First-principles data

1. monoclinic ZrS₃ (P2₁/m), Al on the S site (site 2 of 3), substitution level 1/36: DD-RSH-CAM calculated largest energy gap near the Fermi level 0.817 eV, largest local spin magnetic moment μ_spin 0.103 Bohr magnetons; vs experimental value: undoped ZrS3 (monoclinic, P21/m): optical gap = 2.17 eV (single crystal, optical transmission)
2. trigonal SrZnO₂ (P3₁21), F on the O site, substitution level 1/18: vdW-DF2 calculated largest energy gap near the Fermi level 2.128 eV, calculated electronic gap between occupied and empty levels 0.000 eV; vs experimental value: SrZnO2 (Pnma): band gap = 3.95 eV (nanostructure, optical absorption edge)
3. scheelite-type BaWO4 (I41/a), Se substituting for O, 12.5% Se: optB88-vdW calculated largest energy gap near the Fermi level 3.196 eV, calculated electronic gap between occupied and empty levels 3.196 eV
4. orthorhombic Cu₂CdSiS₄ (Pmn2₁), Se on the Cu site, substitution level 1/8: HSE calculated largest energy gap near the Fermi level 1.715 eV, calculated electronic gap between occupied and empty levels 0.631 eV, total spin magnetic moment of the cell 1 Bohr magnetons, largest local spin magnetic moment μ_spin 0.306 Bohr magnetons; vs experimental value: undoped Cu2CdSiS4 (orthorhombic, Pmn21): band gap = 2.45 eV
5. Cd3HgZn3Te7 (R3m): AK13 calculated largest energy gap near the Fermi level 1.197 eV, calculated electronic gap between occupied and empty levels 1.197 eV
6. hexagonal ZnTiO₃, Ge on the O site, substitution level 1/24: HSE (remark: doubtful: the cells may differ in a second way, such as a distortion that only some of them made, so their differences needn't come from the stated change) calculated largest energy gap near the Fermi level 2.362 eV, calculated electronic gap between occupied and empty levels 1.648 eV; vs experimental value: undoped ZnTiO3 (R-3): band gap = 3.1 eV
7. tetragonal KAg₂PSe₄ (I-42m): DSH calculated largest energy gap near the Fermi level 1.839 eV, calculated electronic gap between occupied and empty levels 1.839 eV
8. tetragonal SrHfO₃ (I4/mcm), Cd on the Sr site, substitution level 1/8: HSE calculated largest energy gap near the Fermi level 5.091 eV; vs experimental value: undoped SrHfO3 (cubic perovskite, Pm-3m): band gap = 6.1 eV
9. H2MnSeO5 (C2/c): r²SCAN (remark: not the ground state) calculated largest energy gap near the Fermi level 1.748 eV, calculated electronic gap between occupied and empty levels 1.748 eV
10. trigonal Sc₅AlN₆ (P-3m1), neutral N vacancy (site 3 of 3), 48-atom host supercell: vdW-DF3-opt2 calculated largest energy gap near the Fermi level 0.226 eV, calculated electronic gap between occupied and empty levels 0.000 eV
11. hexagonal WSi₂ (P6₂22), Be on the Si site, substitution level 1/18: HSE calculated largest energy gap near the Fermi level 0.258 eV, calculated electronic gap between occupied and empty levels 0.000 eV; vs experimental value: WSi2 (hexagonal, P6222): band gap = 0.4 eV (film, resistivity vs temperature)
12. monoclinic Cd₆SSeTe₄ (Cm), neutral Te vacancy (site 2 of 4), 24-atom host supercell: MN12-SX calculated largest energy gap near the Fermi level 1.365 eV, calculated electronic gap between occupied and empty levels 1.365 eV
13. trigonal Sr₂OsO₆ (P-3), neutral O self-interstitial, 27-atom host supercell: LDA calculated largest energy gap near the Fermi level 0.445 eV, calculated electronic gap between occupied and empty levels 0.445 eV
14. orthorhombic MgMnHfSe₄ (Imma): B3PW91 calculated largest energy gap near the Fermi level 1.214 eV, calculated electronic gap between occupied and empty levels 1.214 eV, largest local spin magnetic moment μ_spin 4.458 Bohr magnetons
15. CaZr2TeO8 (Cmmm), S substituting for O (next to 1 Ca, 1 Te and 1 Zr), 1 in 16: HSE calculated largest energy gap near the Fermi level 3.281 eV, calculated electronic gap between occupied and empty levels 3.281 eV
16. triclinic CrGaSe₃ (P-1), Al on the Ga site, substitution level 1/6: HISS calculated largest energy gap near the Fermi level 1.724 eV, calculated electronic gap between occupied and empty levels 1.724 eV, total spin magnetic moment of the cell 18 Bohr magnetons, largest local spin magnetic moment μ_spin 3.189 Bohr magnetons
17. zinc-blende ZnPo: SCAN0 calculated largest energy gap near the Fermi level 1.185 eV, calculated electronic gap between occupied and empty levels 1.185 eV
18. Mo2Se3Te (R3m): mBJ calculated largest energy gap near the Fermi level 0.701 eV, calculated electronic gap between occupied and empty levels 0.701 eV; vs experimental value: Mo2Se3Te (alloy, P63/mmc): optical gap = 1.42 eV (1 layer, photoluminescence peak)
19. monoclinic Ca₄LuB₃O₁₀ (Cm), Al on the B site (site 2 of 2), substitution level 1/6: HSE calculated largest energy gap near the Fermi level 5.815 eV, calculated electronic gap between occupied and empty levels 5.815 eV
20. chalcopyrite CdGeP₂, Se on the P site, substitution level 1/16: HSE calculated largest energy gap near the Fermi level 1.224 eV, calculated electronic gap between occupied and empty levels 0.000 eV; vs experimental value: undoped CdGeP2 (chalcopyrite, I-42d): band gap = 1.72 eV (298 K, direct)
21. orthorhombic V₄HfTiO₁₀ (Amm2), neutral O vacancy (next to 2 Ti and 2 V), 48-atom host supercell: HSE calculated largest energy gap near the Fermi level 1.755 eV, calculated electronic gap between occupied and empty levels 1.755 eV, total spin magnetic moment of the cell 24 Bohr magnetons, largest local spin magnetic moment μ_spin 1.643 Bohr magnetons
22. Na2CaP2O7 (P-1), neutral Na vacancy (4-fold site), 48-atom cell: HISS calculated largest energy gap near the Fermi level 7.345 eV, calculated electronic gap between occupied and empty levels 0.023 eV, total spin magnetic moment of the cell 1 Bohr magnetons, largest local spin magnetic moment μ_spin 0.233 Bohr magnetons
23. orthorhombic CaSn₂S₄ (Ama2), neutral S vacancy (3-fold site), 28-atom host supercell: GGA-PBEsol calculated largest energy gap near the Fermi level 1.141 eV, calculated electronic gap between occupied and empty levels 1.141 eV
24. beta-Y₂Si₂O₇ (C2/m), vanadium on the Si site, substitution level 1/6: HSE calculated largest energy gap near the Fermi level 2.992 eV, calculated electronic gap between occupied and empty levels 2.992 eV, total spin magnetic moment of the cell 1 Bohr magnetons, largest local spin magnetic moment μ_spin 0.780 Bohr magnetons